Calculated properties

compound & symmetry & case & theory & remark & heat of formation [eV atom⁻¹] & measured \\
\hline
VTiCoSi2 & I-4m2 & - & PBE & - & -0.14 & - \\
Ni$_2$OSBr$_2$ & Pmm2, No. 25 & - & revTPSS & doubtful: it includes the strain energy of another functional's geometry & -0.33 & - \\
Rh$_4$PbAs & R-3m, No. 166 & - & LDA & doubtful: it includes the strain energy of another functional's geometry & -0.02 & - \\
MnFe$_2$CoNi$_8$ & P4/mmm, No. 123 & - & PET-OMat-S (machine-learned potential) & - & -0.08 & - \\
zircon-type dysprosium orthovanadate & - & - & PBE+U & - & -3.22 & - \\
NaGe2 & P-3m1 & - & PET-OMat-S (machine-learned potential) & - & -0.04 & - \\
HgZnSeTe & R3m, No. 160 & - & LDA & - & -0.34 & - \\
Hf$_2$Zr$_3$O$_{10}$ & I4/mmm, No. 139 & - & LAK & doubtful: it includes the strain energy of another functional's geometry & -3.79 & - \\
Hg$_5$ZnS$_5$Se & P2, No. 3 & - & PBEsol & - & -0.27 & - \\
BaAu$_4$P$_2$ & R-3m, No. 166 & - & PBE & - & -0.28 & - \\
PtNi$_3$GeSi$_3$ & Pm, No. 6 & - & PBE & - & -0.46 & - \\
In$_2$SeS & Pm, No. 6 & - & rev-vdW-DF2 & - & -0.54 & - \\
GeSn$_3$S$_7$Se & P3m1, No. 156 & - & PBE+D3(BJ) & - & -0.44 & - \\
4H-GaN & P63mc & started as P63mc & vdW-DF-cx & doubtful: it includes the strain energy of another functional's geometry & -0.48 & - \\
bismuth nickel oxide & R3c, No. 161 & ferromagnetic order & LDA & - & -1.34 & - \\
Zr$_4$SSe$_6$Te & P3m1, No. 156 & - & PET-MAD-S 1.6 (machine-learned potential) & doubtful: it includes the strain energy of another functional's geometry & -1.52 & - \\
GaNbS$_2$Se$_2$ & P3m1, No. 156 & - & PBE & doubtful: it includes the strain energy of another functional's geometry & -0.50 & - \\
rhodium monogermanide & F-43m, No. 216 & - & r2SCAN & - & -0.08 & RhGe (Pnma): formation enthalpy -113.8 kJ/mol (direct synthesis calorimetry) \\
HfZrMo4N6 & P312 & - & PET-OMAD-S (machine-learned potential) & - & -0.92 & - \\
VTi$_3$Si$_3$Ge & Pm, No. 6 & - & PBE & doubtful: it includes the strain energy of another functional's geometry & -0.43 & - \\
NbWMoSi$_6$ & I4mm, No. 107 & - & PET-OMat-S (machine-learned potential) & - & -0.42 & - \\
W3VS4Te4 & P3m1 & - & LDA & doubtful: it includes the strain energy of another functional's geometry & -0.54 & - \\
MgZn$_2$O$_3$ & Cmc2$_1$, No. 36 & - & PBE & - & -1.85 & - \\
AlCu2InO4 & P-3m1 & - & MACE-MPA-0 (machine-learned potential) & - & -1.64 & - \\